First-principles data

- cubic AuLiSi (F-43m): r2SCAN computed VBM–CBM gap 0.00 eV
- monoclinic Cu3PdZn2 (100) (C2/m), slab: large: BEEF-vdW, on RPBE's structures energy of adsorption Ead of hydrogen at the BEEF-vdW level 0.10 eV, CO adsorption energy (BEEF-vdW) -0.74 eV, ΔE_H* − ΔE_CO* (BEEF-vdW) 0.84 eV
- tetragonal Ca2LiO4Y (I4_1/amd): r2SCAN volume per atom 13.2 Å³/atom
- tetragonal CuGaSe4Si (I-4): HSE06 computed VBM–CBM gap 2.66 eV
- monoclinic Be2GaN4P (P2), no spin: r2SCAN E_form -0.85 eV/atom
- BiZn6InSn4O6 (Cm), (100) surface: r2SCAN Ead (intact H2O, r2SCAN) -0.16 eV
- tetragonal Ru3Si (P4/mmm): r2SCAN E_form -0.25 eV/atom
- orthorhombic F2GaH2N (Pnma): vdW-DF3-opt2 E_form -1.50 eV/atom
- MoTe (P63/m): r2SCAN volume per atom 43.8 Å³/atom
- wurtzite-derived Mg2N3P (100): DD-RSH-CAM, as a correction to r²SCAN+rVV10 (remark: about 1.2 eV more on a face of like energy) DD-RSH-CAM ionization potential of the most stable surface 4.83 eV, EA (DD-RSH-CAM) -1.23 eV
- orthorhombic GeO4Ti (Pmn2_1), neutral point defect V(O), O-rich: r2SCAN energy of formation 4.90 eV
- ilmenite-type TiSnO3 (R-3): HSE06+D3 magnetic moment 0.00 μB per atom
- Sr2CuO2Cl (R-3m): HSE06 computed minimum direct band gap 4.28 eV, computed band gap with SOC 4.14 eV
- CsLiHfSe3 (Cmcm): r²SCAN+rVV10 magnetic moment 0.00 μB per atom
- Sc4WRu5 (P4/m), (310) surface: r2SCAN specific surface energy 2.43 J/m2
- monoclinic Ba4I5Sb (C2/m): HSEsol magnetic moment 0.00 μB per atom
- tetragonal AuCu (I4_1/amd): r2SCAN bulk modulus 158 GPa [experiment: AuCu (alloy, Fm-3m): bulk modulus 163 GPa ((C11+2C12)/3 from measured elastic constants)]
- orthorhombic BaO4Ru (Pna2_1): r2SCAN bulk modulus 51 GPa
- monoclinic LiN3O4·2H2O (C2/c): r²SCAN+rVV10 self-trapped hole level depth 2.57 eV, self-trapped hole (STH) binding energy 1.32 eV
- tetragonal Cu15Nb4S20Ta (P-42m): r2SCAN E_form -0.72 eV/atom
- SrAgScTeO6 (P21): r2SCAN magnetic moment 0.00 μB per atom
- Ni3Ti-type Pd3Ti: r2SCAN magnetic moment 0.00 μB per atom
- W5Re2Ge2 (I4/mmm): r2SCAN elastic shear modulus 156 GPa, modulus of elasticity 395 GPa
- monoclinic Ba3O24Ru8 (P2/m): a learned potential, on slabs that it relaxed and DFT didn't average surface energy of the equilibrium crystal shape from slabs relaxed with a machine-learned potential rather than DFT 0.49 J/m2, area fraction of the dominant facet family in the Wulff shape (MLIP-relaxed slabs, no DFT relaxation) 18 %, flatness of the Wulff construction from slabs optimized with a machine-learned interatomic potential and not with DFT 1.17, elongation of the Wulff construction from slabs optimized with a machine learning interatomic potential but not with DFT 1.14, Wulff shape sphericity (MLIP-relaxed slabs, no DFT relaxation) 0.94